Sm (R-3m): calculated and measured properties

Volume
- calculated, PBE: 38.43 Å³/atom
- calculated, MACE-MPA-0 (machine-learned potential): 33.88 Å³/atom
- measured: 33.12 Å³/atom (diffraction)

Density
- calculated, PBE: 6.497 g/cm³
- measured: 7.5 g/cm³ (trigonal)
- measured: 7.52 g/cm³ (rhombohedral, 298 K)
- measured: 7.536 g/cm³ (α, 293 K)
- measured: 7.54 g/cm³ (trigonal, 298 K)